In experiments on unstrained Fe3Sn (P63/mmc), a = 5.462, c = 4.354 Å (powder X-ray diffraction). r2SCAN predicts that D019 Fe3Sn (-1% uniaxial strain along [1-100]) has a lattice constant a of 5.446 Å, a lattice constant c of 4.359 Å, a density of 8.431 g/cm³, a mean distance to the nearest neighbour of 2.535 Å, a shortest distance from Sn to its first shell of neighbours of 2.727 Å and a longest distance from Sn to its first shell of neighbours of 2.781 Å.

r2SCAN predicts that Cs2PbCl2At2 (I4/mmm) has a lattice constant a of 5.732 Å, a lattice constant c of 19.48 Å, a density of 5.001 g/cm³, a mean distance to the nearest neighbour of 3.246 Å, a shortest distance from Cs to its first shell of neighbours of 3.773 Å and a longest distance from Cs to its first shell of neighbours of 4.138 Å.

When Cu3Sn (phase not stated) is measured, the density is 8.9 g/cm³ (298 K). r2SCAN gives Cu3Sn (P63/mmc) a lattice constant a of 5.537 Å, a lattice constant c of 4.239 Å, a density of 9.129 g/cm³, a mean distance to the nearest neighbour of 2.610 Å, a shortest distance from Cu to its first shell of neighbours of 2.572 Å and a longest distance from Cu to its first shell of neighbours of 2.965 Å.

HSE06 predicts that RbPSe3 (Immm) has a lattice constant a of 7.436 Å, a lattice constant b of 9.148 Å, a lattice constant c of 9.840 Å, a density of 3.506 g/cm³, a mean distance to the nearest neighbour of 2.482 Å and a mean distance from P to its 4 nearest neighbours of 2.213 Å.

r2SCAN+D3(BJ) gives AsITe (P3m1) a lattice constant a of 4.043 Å, a lattice constant c of 6.759 Å, a density of 5.717 g/cm³ and a mean distance to the nearest neighbour of 2.877 Å.

r2SCAN predicts that CrPt2Pd (P4/mmm) has a lattice constant a of 3.893 Å, a lattice constant c of 3.887 Å, a density of 15.46 g/cm³, a mean distance to the nearest neighbour of 2.751 Å and a mean distance from Pd to its 12 nearest neighbours of 2.752 Å.

HSE06 gives Ge4PdPt3Ti4 (P-43m) a lattice constant a of 5.923 Å, a density of 9.382 g/cm³ and a mean distance to the nearest neighbour of 2.559 Å.

r2SCAN predicts that GaTi5 (Cmmm) (+3% uniaxial strain along [001]) has a lattice constant a of 3.994 Å, a lattice constant b of 12.14 Å, a lattice constant c of 4.126 Å, a density of 5.129 g/cm³, a mean distance to the nearest neighbour of 2.832 Å and a shortest distance from Ti to its first shell of neighbours of 2.821 Å.

r2SCAN gives Br5InK2 (C2) (remark: doubtful: two programs disagree under PBEsol) a lattice constant a of 13.92 Å.

r2SCAN gives BiCsN (C2/m) (-1% biaxial strain in the (010) plane) a lattice constant a of 9.373 Å, a lattice constant b of 5.531 Å, a lattice constant c of 9.062 Å, a density of 5.260 g/cm³, a mean distance to the nearest neighbour of 2.503 Å and a shortest distance from Cs to its first shell of neighbours of 3.255 Å.

In the lab, unstrained NbP2 (C2/m) shows a density of 5.392 g/cm³ (X-ray). r2SCAN gives NbP2 (C2/m) (-1% biaxial strain in the (001) plane) a lattice constant a of 8.784 Å, a lattice constant b of 3.262 Å, a lattice constant c of 7.575 Å, a density of 5.397 g/cm³, a mean distance to the nearest neighbour of 2.452 Å and a shortest distance from P to its first shell of neighbours of 2.192 Å.

r2SCAN gives Cu4S3O (I-42m) (at 5 GPa) a lattice constant a of 4.522 Å, a lattice constant c of 11.70 Å, a density of 5.087 g/cm³, a mean distance to the nearest neighbour of 2.074 Å, a shortest distance from Cu to its first shell of neighbours of 1.987 Å and a longest distance from Cu to its first shell of neighbours of 2.273 Å.

r2SCAN gives B3N2P (Imm2) (-1.5% biaxial strain in the (100) plane) a lattice constant a of 2.800 Å, a lattice constant b of 8.296 Å, a lattice constant c of 3.888 Å, a density of 3.362 g/cm³, a mean distance to the nearest neighbour of 1.623 Å and a shortest distance from B to its first shell of neighbours of 1.574 Å.

As measured, PbO2 (Pbcn) has a = 4.948, b = 5.951, c = 5.497 Å (diffraction, on the paper's own axes). As measured, unstrained PbO2 (α, Pbcn) has a density of 9530 kg/m³, or 9.53 g/cm³. r2SCAN gives α-PbO2 (Pbcn) (-0.5% uniaxial strain along [100]) a lattice constant a of 5.020 Å, a lattice constant b of 5.965 Å, a lattice constant c of 5.490 Å, a density of 9.664 g/cm³, a mean distance to the nearest neighbour of 2.136 Å and a shortest distance from O to its first shell of neighbours of 2.136 Å.

r2SCAN gives GeS2Sc3 (P-3m1) a lattice constant a of 3.761 Å, a lattice constant c of 9.260 Å, a density of 3.975 g/cm³ and a mean distance to the nearest neighbour of 2.648 Å.

HSE06 predicts that Ba2LaO6Ru (P-1) (at 8 GPa) (remark: not the ground state) has a lattice constant a of 5.892 Å, a lattice constant b of 5.888 Å, a lattice constant c of 5.930 Å, a density of 6.891 g/cm³, a mean distance to the nearest neighbour of 2.112 Å and a shortest distance from O to its first shell of neighbours of 1.924 Å.

HSE06 gives In2Ga3P2As3 (Imm2) (+2% biaxial strain in the (001) plane) a lattice constant a of 4.139 Å, a lattice constant b of 4.159 Å, a lattice constant c of 28.45 Å, a density of 4.920 g/cm³, a mean distance to the nearest neighbour of 2.480 Å and a shortest distance from Ga to its first shell of neighbours of 2.432 Å.

rVV10 predicts that Ga3S2SeTe3Tl3 (P1) (at 3 GPa) has a lattice constant a of 6.037 Å, a lattice constant b of 6.397 Å, a lattice constant c of 8.779 Å, a density of 7.220 g/cm³, a mean distance to the nearest neighbour of 2.577 Å and a shortest distance from S to its first shell of neighbours of 2.285 Å.

r2SCAN gives MgHf3N4 (Pm-3m) a lattice constant a of 4.485 Å, a density of 11.33 g/cm³ and a mean distance to the nearest neighbour of 2.243 Å.

r2SCAN+rVV10 gives Pb5S5SnTe (P3m1) (-3% biaxial strain in the (11-20) plane) a lattice constant a of 4.068 Å, a lattice constant c of 22.17 Å, a density of 7.333 g/cm³, a mean distance to the nearest neighbour of 2.875 Å and a longest distance from S to its first shell of neighbours of 3.152 Å.

r2SCAN gives C3Mo2Ti2 (C2/m) a lattice constant a of 10.06 Å, a lattice constant b of 3.046 Å, a lattice constant c of 5.273 Å, a density of 6.785 g/cm³, a mean distance to the nearest neighbour of 2.095 Å and a β of the conventional cell of 101.5 °.

r2SCAN predicts that CaGaPtY (Amm2) has a lattice constant a of 4.087 Å, a lattice constant b of 4.025 Å, a lattice constant c of 11.49 Å, a density of 6.919 g/cm³ and a mean distance to the nearest neighbour of 2.810 Å.

r2SCAN gives Cu2Au2Ag (C2/c) a lattice constant a of 4.904 Å, a lattice constant b of 13.65 Å, a lattice constant c of 4.893 Å, a density of 13.77 g/cm³, a mean distance to the nearest neighbour of 2.670 Å and a β of the conventional cell of 112.1 °.

r2SCAN gives RbK2TlCl4 (P2/m) a lattice constant a of 7.821 Å, a lattice constant b of 4.520 Å, a lattice constant c of 7.882 Å, a density of 3.219 g/cm³, a mean distance to the nearest neighbour of 3.173 Å and a β of the conventional cell of 109.3 °.

r2SCAN predicts that Ba4SeTe3 (Cmmm) has a lattice constant a of 9.852 Å, a lattice constant b of 13.92 Å, a lattice constant c of 4.920 Å, a density of 4.975 g/cm³, a mean distance to the nearest neighbour of 3.446 Å and a shortest distance from Te to its first shell of neighbours of 3.482 Å.

In the lab, unstrained IrO2 (P42/mnm) shows a density of 11.7 g/cm³. In the lab, unstrained IrO2 (rutile, P42/mnm) shows a = 4.49, c = 3.14 Å. r2SCAN predicts that rutile-type IrO2 (-2.4% biaxial strain in the (110) plane) has a lattice constant a of 4.466 Å, a lattice constant c of 3.086 Å, a density of 12.11 g/cm³, a mean distance to the nearest neighbour of 1.934 Å, a shortest distance from Ir to its first shell of neighbours of 1.905 Å and a longest distance from Ir to its first shell of neighbours of 1.984 Å.

r2SCAN gives Cu2GeSSe2 (Imm2) a lattice constant a of 3.915 Å, a lattice constant b of 11.57 Å, a lattice constant c of 5.416 Å, a density of 5.275 g/cm³ and a mean distance to the nearest neighbour of 2.316 Å.

r2SCAN gives NSnY2 (R-3m) a lattice constant a of 3.549 Å, a lattice constant c of 22.85 Å, a density of 6.206 g/cm³ and a mean distance to the nearest neighbour of 2.633 Å.

r2SCAN gives TiPdGe (F-43m) a lattice constant a of 5.921 Å, a density of 7.260 g/cm³ and a mean distance to the nearest neighbour of 2.564 Å.

r2SCAN gives Ta3Ru (Pm-3n) a lattice constant a of 5.141 Å, a density of 15.74 g/cm³ and a mean distance to the nearest neighbour of 2.646 Å.

HSE06 predicts that Al2N3Sc (P-6m2) has a lattice constant a of 3.469 Å, a lattice constant c of 12.70 Å, a density of 3.538 g/cm³, a mean distance to the nearest neighbour of 1.989 Å, a shortest distance from Al to its first shell of neighbours of 1.965 Å and a longest distance from Al to its first shell of neighbours of 2.184 Å.

r2SCAN predicts that Al3GaN4 (Amm2) has a lattice constant a of 3.113 Å, a lattice constant b of 6.227 Å, a lattice constant c of 8.797 Å, a density of 4.025 g/cm³, a mean distance to the nearest neighbour of 1.894 Å and a shortest distance from Ga to its first shell of neighbours of 1.937 Å.